First-principles data

ordered Ga0.25Al0.75As (P2/m, monoclinic), +1% (100) biaxial strain; DFT-PBE; maximum first-shell bond length around arsenic: 2.726 angstrom; ε⊥ (normal to the (100) plane): -0.854 %
Ruddlesden-Popper Sr2ZrO4 (I4/mmm); DFT-PBEsol; mean atomic volume: 15 Å³/atom
AlSb, sheet; DFT-PBEsol; N(E) within ~0.2 eV of EF: 0.475 states/eV per atom
Ti3MoS7Se (P3m1, trigonal), +2.4% [11-20] uniaxial strain; WC; calculated band gap Eg: 0.0 eV
Na2Mg3Te4 (P-43m, cubic); AM05 (remark: without LO-TO splitting); ω_max(Γ): 282 1/cm
ordered AlP0.5As0.25Sb0.25 (Pmm2, orthorhombic); DFT-r2SCAN; formation energy: -0.5 eV atom⁻¹
CaIn2Si2 (P4mm, tetragonal), +3% (001) biaxial strain; PBE+D3; N(E) within ~0.2 eV of EF: 0.238 states/eV per atom; energy relative to the unstrained structure: 13.78 meV atom⁻¹; average of the two in-plane principal stresses (tension taken as positive): 2.512 GPa
Cr2WMoN4 (P3m1); SevenNet-l3i5 (machine-learned potential); mean atomic volume: 9 Å³/atom
TeSe3 (P4/mmm, tetragonal), +1.6% axial strain along [001] at fixed cross-section; DFT-r2SCAN (remark: doubtful); Fermi-surface average of vF: 12.15 10⁵ m/s; energy relative to the unstrained structure: 1.974 meV atom⁻¹
Sr2HfRuO6 (P4/mbm); DFT-r2SCAN; net spin moment: 0.2 μB/atom
wurtzite CdSe (P63mc), +3% uniaxial strain along [0001]; DFT-PBEsol (remark: without LO-TO splitting); ω_max(Γ): 178 1/cm
CdCuO2 (R3m, rhombohedral); SevenNet-l3i5 (machine-learned potential); Hill shear modulus: 14.54 GPa; modulus of elasticity (Hill average): 41.68 GPa; C11: 132.9 GPa; C12: 94.98 GPa; C13: 79.92 GPa; C33: 157.8 GPa
Ge7C (Amm2, orthorhombic); PBE+SOC; mean atomic volume: 21 Å³/atom
Au8S (F-43m), at 6 GPa; vdW-DF2; N(E) within ~0.2 eV of EF: 0.123 states/eV per atom
Cu2ZnHfS4 (I-4, tetragonal), +1% [110] uniaxial strain; DFT-PBE (remark: doubtful); mh* (harmonic average over directions): 0.802 m_0
NaSnN (P63mc, hexagonal), -2% [0001] uniaxial strain; DFT-PBEsol; energy relative to the unstrained structure: 2.054 meV atom⁻¹; axial stress under uniaxial loading (tensile positive): -1.802 GPa
InGaAlAs3 (Imm2, orthorhombic), -1.5% [010] uniaxial strain; HSE06@PBE; calculated band gap Eg: 0.9 eV
ordered GaSe0.5S0.5 (P-6m2, hexagonal), -2.4% axial strain along [1-100] at fixed cross-section; PBE+D3(BJ); electron effective mass m*: 0.56 m_0
ordered Sn0.25Si0.75 (Fmm2, orthorhombic), +2% [001] uniaxial strain; DFT-PBEsol; cell length a: 4.005 angstrom; cell length b: 9.524 angstrom; c: 10.37 angstrom; ρ: 3.409 g/cm^3; average nearest-neighbor distance: 2.422 angstrom; min. Sn–1NN distance: 2.559 angstrom
hexagonal GST-147 (P-3m1, trigonal), +2% (0001) biaxial strain; rev-vdW-DF2; ε⊥ (normal to the (0001) plane): -2.147 %
ordered TlCl0.5Br0.5 (R-3m, rhombohedral); DFT-PBEsol; mean atomic volume: 33 Å³/atom
ordered Sn0.5Ge0.5S (R-3m, rhombohedral); DFT (LDA); calculated band gap Eg: 0.0 eV
Er3Mn2Ge3 (Cmcm, orthorhombic); DFT-PBE; cell length a: 4.189 angstrom; cell length b: 10.88 angstrom; c: 13.88 angstrom
HfSiO4 (hafnium silicate) (F-43m, cubic); DFT-r2SCAN; formation energy: -3.3 eV atom⁻¹; vs lab value: HfSiO4 (I41/amd): formation enthalpy = -2050 kJ/mol (powder, 298 K, drop solution calorimetry)